DFT results

Crystal & Symmetry & System & Theory & Result & experimental value \\
\hline
Al$_{2}$PAs & R$\bar{3}$m & - & DFT-PBEsol & lowest optical phonon at the zone centre (negative if imaginary) 138.6 cm⁻¹ & - \\
rhombohedral perovskite lanthanum aluminum oxide & - & (11$\bar{2}$0) in-plane biaxial strain of +2% & DFT-PBEsol & lowest optical phonon at the zone centre (negative if imaginary) -60.40 cm⁻¹; mean electronic relative permittivity 4.753; long-wavelength refractive index (mean over directions) 2.180 & unstrained LaAlO3 (R-3c): refractive index 2 (single crystal, at 611 nm); unstrained LaAlO3 (perovskite, R-3c): electronic permittivity 4.51 (single crystal, FTIR reflectivity with factorized TO-LO fit) \\